Simulation summary

AlIn2P3 (space group P3m1, no. 156) by PBE → volume 24.8 Å3/atom
KSn2 (space group Fd-3m) by PBE+D3(BJ) → volume 30.6 Å3/atom
TaMoCuAl5 (space group P4/mmm), -3% biaxial strain in the (001) plane by r2SCAN → volume 14.3 Å3/atom
Al3As2Bi (space group P3m1, no. 156) by LDA → volume 25.0 Å3/atom
ordered W0.75Mo0.25 (space group R-3m, no. 166) by r2SCAN → volume 15.7 Å3/atom
yttrium monoaluminate (YAlO3) (space group R-3, no. 148), under 8 GPa by revPBE → volume 11.2 Å3/atom; vs experiment: YAlO3 (P63/mmc) at ambient pressure: volume = 12.34 Å³/atom (diffraction)
Sc3Al2N5 (space group C2/m), -1.5% biaxial strain in the (100) plane by PBEsol → volume 9.9 Å3/atom
ordered TiTe0.25Se0.75 (space group P-6m2, no. 187) by PBE → volume 18.2 Å3/atom
Au3CsNI (space group P3m1, no. 156) by PET-OMAD-S (machine-learned potential) → volume 31.7 Å3/atom
CoAgAl2 (space group P4mm) by PBEsol → volume 14.1 Å3/atom
Cu3Ni2 (space group R-3m, no. 166) by PBEsol → volume 10.9 Å3/atom
Zr6C5N (space group P-3m1, no. 164) by SevenNet-0 (machine-learned potential) → volume 13.0 Å3/atom
CdNa6Cl8 (space group Fm-3m, no. 225) by PBEsol → volume 23.4 Å3/atom
Ru2Y2GeSi (space group Pmn2_1, no. 31) by PBE → volume 18.5 Å3/atom
ZrHfSi2O8 (space group I-4m2, no. 119) by PBE → volume 11.0 Å3/atom
alpha-nickel sulphide (space group P6_3/mmc, no. 194), biaxial ε∥ = +2.4%, (0001) plane by PBEsol → volume 13.1 Å3/atom; vs experiment: unstrained NiS (P63/mmc): volume = 13.60 Å³/atom (diffraction)
MnNbSi (space group P-62m, no. 189) by MACE-MPA-0 (machine-learned potential) → volume 14.1 Å3/atom; vs experiment: volume = 14.07 Å³/atom (diffraction)
Ruddlesden–Popper Ta2SrLi2O7 (space group I4/mmm, no. 139), under uniaxial strain of +1.5% in the [001] direction by PBE → volume 12.3 Å3/atom; vs experiment: unstrained Ta2SrLi2O7 (I4/mmm): volume = 11.83 Å³/atom (diffraction)
Co4GeSi3 (space group R3), -2.25% biaxial strain in the (0001) plane by PBEsol → volume 10.6 Å3/atom
SnSi6C7 (space group I-4m2) by PET-OMat-S (machine-learned potential) → volume 11.2 Å3/atom
Al2YLuO6 (space group Fm-3m, no. 225) by PBEsol → volume 9.8 Å3/atom
Ca3AsSb (space group Pm-3m, no. 221) by vdW-DF-C09 → volume 31.7 Å3/atom
ordered Cd0.6Hg0.4Te (space group R3m, no. 160) by AM05 → volume 35.1 Å3/atom
zinc germanium dinitride (ZnGeN2) (space group P3m1, no. 156) by PET-OMat-S (machine-learned potential) → volume 12.0 Å3/atom; vs experiment: ZnGeN2 (Pna21): volume = 11.40 Å³/atom (diffraction)